With GGA-PBEsol, we obtain for beta-SiC ((111) biaxial strain, ε∥ = +2%, ε⊥ = 0) a static dielectric constant of 11. In experiments on unstrained SiC (3C, F-43m), the static permittivity is 10.
Calculations on hexagonal CdS (P6_3/mmc, no. 194) with GGA-PBEsol (remark: doubtful) yield a static dielectric constant of 30. In experiments on CdS (wurtzite, P63mc), the static permittivity is 9.12 (one of two values listed).
Calculations on h-ScN with GGA-PBEsol (remark: doubtful) yield a static dielectric constant of 33. Experimentally, ScN (Fm-3m) has a static permittivity of 29.5 (film, spectroscopic ellipsometry).
With GGA-PBE, we obtain for orthorhombic YScInN3 (Imm2, no. 44) a static dielectric constant of 65.
With GGA-PBEsol, we obtain for YAlN2 (R-3m) a static dielectric constant of 34.
With GGA-PBEsol, we obtain for CdCaF4 (Cmmm) a static dielectric constant of 7.
Calculations on gamma-Si3N4 (Fd-3m) (+0.5% biaxial strain in the (001) plane) with GGA-PBE yield a static dielectric constant of 13. Experimentally, unstrained Si3N4 (amorphous) has a static permittivity of 7 (low-frequency).
Calculations on rhombohedral SrMgSe2 (R-3m, no. 166) (ε_biax = -0.75% in the (0001) plane) with GGA-PBEsol yield a static dielectric constant of 14.
Calculations on trigonal Zn2SSe (P3m1, no. 156) (ε_biax = +4.5% in the (0001) plane) with GGA-PBEsol (remark: doubtful) yield a static dielectric constant of 11.
Calculations on orthorhombic TiSiO4 (Cmmm, no. 65) with GGA-PBEsol (remark: doubtful) yield a static dielectric constant of 103. In the lab, Ti0.5Si0.5O2 (alloy) shows a static permittivity of 23 (sol-gel film calcined at 600 C, 0.5 kHz to 13 MHz, approximate).
Calculations on cubic TiPtSi (F-43m, no. 216) (in the HfPtSi lattice) with GGA-PBEsol yield a static dielectric constant of 26.
With GGA-PBEsol, we obtain for cubic GeCO4 (F-43m, no. 216) a static dielectric constant of 7.
With GGA-PBEsol, we obtain for AlN (under uniaxial strain of +3% in the [11-20] direction, other dimensions fixed) a static dielectric constant of 9. As measured, unstrained AlN (wurtzite, P63mc) has a static permittivity of 9.14.
With r2SCAN meta-GGA, we obtain for tetragonal Na3VO4 (I-42m, no. 121) a static dielectric constant of 5.
Calculations on monoclinic In2AlP2As (Cm, no. 8) (-2% [010] uniaxial strain) with GGA-PBEsol (remark: doubtful) yield a static dielectric constant of 14.
Calculations on sulvanite Cu3NbS4 (in the Cu3VS4 lattice) with GGA-PBE yield a static dielectric constant of 7.
With GGA-PBE, we obtain for NaCl-type BaS (-2% [001] uniaxial strain) a static dielectric constant of 15. In the lab, unstrained BaS (Fm-3m) shows a static permittivity of 11.3.
With GGA-PBE, we obtain for GaN a static dielectric constant of 11. Experimentally, GaN (P63mc) has a static permittivity of 9 (wurtzite).
Calculations on orthorhombic GaB2N3 (Imm2, no. 44) (ε_biax = +0.8% in the (001) plane) with GGA-PBEsol yield a static dielectric constant of 9.
With GGA-PBE, we obtain for NaCl-type NaBr (+1% [001] uniaxial strain) a static dielectric constant of 7. Experimentally, unstrained NaBr (NaCl type, Fm-3m) has a static permittivity of 6.1.
With r2SCAN meta-GGA, we obtain for CdBeSSe (Pmm2) a static dielectric constant of 9.
With GGA-PBEsol, we obtain for zircon-type YPO4 a static dielectric constant of 9. Experimentally, it has a static permittivity of 8.1 (xenotime, natural mineral).
Calculations on TiO2 (P3121) (on the lattice of SnO2) with GGA-PBE yield a static dielectric constant of 9. In the lab, unstrained TiO2 (rutile, P42/mnm) shows a static permittivity of 173 (single crystal, along the principal crystal axis).
With r2SCAN meta-GGA, we obtain for rock-salt LiBr (Fm-3m) (+1.8% shear strain between [001] and [110]) a static dielectric constant of 14. Experiment gives unstrained LiBr (Fm-3m) a static permittivity of 13.25 (tabulated).
Calculations on marcasite FeS2 (Pnnm) (+1% biaxial strain in the (001) plane) with DFT-LDA (remark: doubtful) yield a static dielectric constant of 28. Measurements on unstrained FeS2 (Pa-3) find a static permittivity of 26.31 (infrared reflectivity oscillator fit).
Calculations on orthorhombic CrO3 (Ama2, no. 40) with PBE+D3(BJ) yield a static dielectric constant of 7.
With r2SCAN meta-GGA, we obtain for zinc-blende ZnS (F-43m) a static dielectric constant of 9. As measured, it has a static permittivity of 8.4 (cubic).
With GGA-PBEsol, we obtain for pyrite-type MgTe2 (Pa-3, no. 205) ((111) biaxial strain, ε∥ = +3%, ε⊥ = 0) (remark: doubtful) a static dielectric constant of 15.
Calculations on w-BN (-1.5% [0001] uniaxial strain) with r2SCAN meta-GGA yield a static dielectric constant of 7. In experiments on unstrained BN (phase not stated), the static permittivity is 4.1 (298 K).
Calculations on SnGeO4 (P-421m) with GGA-PBEsol (remark: doubtful) yield a static dielectric constant of 14.
With PBE+D3(BJ), we obtain for tetragonal BiOI (P4/nmm) (+0.8% biaxial strain in the (001) plane) a static dielectric constant of 52.
With GGA-PBEsol, we obtain for trigonal AlBN2 (P3m1, no. 156) ((0001) biaxial strain, ε∥ = -2.4%, ε⊥ = 0) a static dielectric constant of 10.